Simulation summary

When Fe₂BiTiO₆ (R3) is calculated with MACE-MPA-0 (machine-learned potential), the bulk elastic modulus is 124 GPa.

When fluorite-type MgF₂ (at a pressure of 16 GPa) is calculated with GGA-PBEsol, the calculated band-gap energy is 7.05 eV. As measured, MgF2 (P42/mnm) at ambient pressure has a band gap of 12.2 eV.

We ran LDA on Al₆PAs₃Sb₂ (Pmm2) ([010] axis strained uniaxially by +1.2%) and found that its cell volume per atom is 24.1 Å3/atom.

When ZnMn₂S₃ (C2/c) is calculated with optB88-vdW (remark: not the ground state; doubtful: it includes the strain energy of another functional's geometry), the enthalpy of formation is -0.59 eV per atom.

We ran r²SCAN on AlMn₃ (I4/mmm) and found that its DOS within ~0.2 eV of EF is 0.649 states/eV per atom, its ⟨vF⟩ is 3.193 10⁵ m/s, its near-EF spin polarization is -52.99 % and its largest on-site spin moment is 3.296 Bohr magnetons.

We ran PET-OMat-S (machine-learned potential) on hcp Ni and found that its cell volume per atom is 10.8 Å3/atom. When Ni (Fm-3m) is measured, the volume is 10.94 Å³/atom (293 K, diffraction).

We ran GGA-PBE on AlInAsSb (Pmm2) (remark: doubtful: the gap is so narrow that the bands may be crossed or inverted) and found that its calculated band-gap energy is 0.04 eV.

When Pb₄Ge₃Sn (P3m1) is calculated with GGA-PBE, the DOS within ~0.2 eV of EF is 0.279 states/eV per atom.

When As2Se5 (Fdd2) is calculated with rev-vdW-DF2 (remark: doubtful: it relaxed to a cell whose proportions differ from the given one's by over 8%), the enthalpy of formation is 0.02 eV per atom.

We ran MACE-MPA-0 (machine-learned potential) on Ga₂B₃N₃As₂ (Cm) and found that its cell volume per atom is 11.3 Å3/atom.

When TlCsF₃ (Fm3̄m) ((110) biaxial strain, ε∥ = +1.6%, ε⊥ = 0) is calculated with GGA-PBE, the nearest-neighbor distance averaged over all atoms is 2.508 Å, the minimum first-shell distance around F is 2.210 Å and the largest F–ligand distance in the first coordination shell is 2.216 Å.

When Cd2ZnS3 (P3m1) is calculated with MACE-MPA-0 (machine-learned potential), the cell volume per atom is 24.2 Å3/atom.

We ran MACE-MPA-0 (machine-learned potential) on Sn2Ge3SSe4 (Cm) and found that its cell volume per atom is 24.7 Å3/atom.

When BAlSb2 (P-4m2) is calculated with GGA-PBEsol, the cell volume per atom is 23.1 Å3/atom.

When AlScYN₃ (P3m1) (+1.5% biaxial strain parallel to (0001)) is calculated with GGA-PBEsol, the cell volume per atom is 11.5 Å3/atom.

We ran PET-OMat-S (machine-learned potential) on TiTaNbN3 (Imm2) and found that its lowest zone-center optical phonon frequency (negative if imaginary) is -80.24 cm^-1.